Calculated properties

Within PBE+D3(BJ), Ga$_{2}$NP [P3m1, trigonal] (at 2.5 GPa) is found to have a volume of 15.5 Å³/atom.
Within PBEsol, Ga$_{4}$Sb$_{3}$As [P-43m, cubic] is found to have a volume of 27.1 Å³/atom.
Within PBE, Sc2CoMoO6 [C2/m] (remark: doubtful) is found to have a volume of 11.7 Å³/atom.
LiAg$_{7}$O$_{4}$ (lithium silver oxide) [C2/m, monoclinic] was studied in SevenNet-l3i5+D3(BJ) (machine-learned potential) (remark: doubtful: it relaxed to a cell whose proportions differ from the given one's by over 8%), where its volume equals 17.2 Å³/atom.
TiMo [Pm-3m] was studied in MS2, where its volume equals 15.6 Å³/atom.
Hf$_{3}$TiS$_{8}$ (hafnium titanium sulfide) [I-42m, tetragonal] was studied in CHGNet 0.3.0 (machine-learned potential), where its volume equals 19.8 Å³/atom.
As measured, Sr2InTaO6 (I4/m) has a volume of 13.68 Å³/atom (diffraction). Within r²SCAN, Sr$_{2}$InTaO$_{6}$ (strontium indium tantalum oxide) [I4/m, tetragonal] is found to have a volume of 13.5 Å³/atom.
Within optB88-vdW, TaPtSe$_{4}$ (tantalum platinum selenide) [P2/m, monoclinic] is found to have a volume of 23.6 Å³/atom.